First-principles data

In2GaSbAs2(11-20) (P3m1), 6.6 Å film
functional: PBE
VBM depth below vacuum: 4.82 eV

MoSeTe (P-3m1), freestanding sheet, 4 layers
functional: LDA
VBM depth below vacuum: 5.13 eV

β-GaSe, freestanding sheet, 3 layers
functional: r2SCAN+D3(BJ)
VBM depth below vacuum: 5.58 eV
lab value: GaSe (P-6m2): ionisation energy = 5.4 eV (ultraviolet photoemission in ultrahigh vacuum)

Ge2Sb2Te5(100) (P-1), 10.2 Å film
functional: PBEsol
VBM depth below vacuum: 4.52 eV

yellow TlI, freestanding sheet, 1 layer
functional: LDA
VBM depth below vacuum: 5.47 eV
lab value: TlI (Cmcm): ionisation energy = 5.6 eV (p-type)

MoSe2, sheet, under -1% of biaxial strain in its plane
functional: PBEsol
VBM depth below vacuum: 5.34 eV

chalcopyrite LiInSe2 (I-42d), (110) surface, 4.2 Å film
functional: PBEsol
VBM depth below vacuum: 5.99 eV

Ga3AlAs4 (P3m1), (11-20) surface, 10.0 Å film
functional: WC
VBM depth below vacuum: 5.16 eV

zincblende GaP(110), 3.9 Å film
functional: HSE06@PBE
VBM depth below vacuum: 6.07 eV
lab value: ionisation energy = 5.98 eV (single crystal, (110) face, 1x1 surface)

Ge-I(111), 10.0 Å film, hydrogen-capped
functional: HSEsol
VBM depth below vacuum: 4.91 eV

tetragonal LiInO2(001), 4.8 Å film
functional: PBE
VBM depth below vacuum: 5.29 eV

orthorhombic SrSnO3(001) (Pnma), 5.8 Å film
functional: HSE06@PBE
VBM depth below vacuum: 6.58 eV
lab value: SrSnO3 (Pnma): ionisation energy = 7.923 eV (film, 11 nm, in situ UPS)

Mg5S4Te (R-3m), (11-20) surface, 5.7 Å film
functional: PBEsol
VBM depth below vacuum: 4.33 eV

SnPtSeS3, freestanding sheet
functional: PBEsol
remark: doubtful
VBM depth below vacuum: 5.86 eV

SnGeSi4(010) (Imm2), 18.0 Å film, hydrogen-capped
functional: WC
VBM depth below vacuum: 4.08 eV

GaS, freestanding sheet
functional: PBEsol
VBM depth below vacuum: 6.31 eV